| compound | symmetry | method | result | lab value |
|---|---|---|---|---|
| Fe$_{2}$B$_{2}$O$_{5}$ | P$\bar{1}$ | RPBE | length of lattice vector a 3.199 Å; b 6.625 Å; lattice parameter c 9.059 Å; interaxial angle alpha 103.53 °; ∠(a, c) 89.08 °; unit-cell parameter γ 93.76 ° | a = 3.231, b = 6.157, c = 9.355 Å (single crystal, single-crystal diffraction, on the paper's own axes) |
| Heusler Co$_{2}$FeGa | - | BEEF-vdW | magnetization M 1.26 Bohr magnetons per atom | saturation moment per atom = 1.26 μB |
| La$_{3}$LuSe$_{6}$ | Pnnm | optB86b-vdW | E$_{f}$ -2.04 eV per atom | - |
| KBO$_{2}$ | R$\bar{3}$c | vdW-DF-cx | mean atomic volume 14.2 Å3/atom | volume = 14.37 Å³/atom (diffraction) |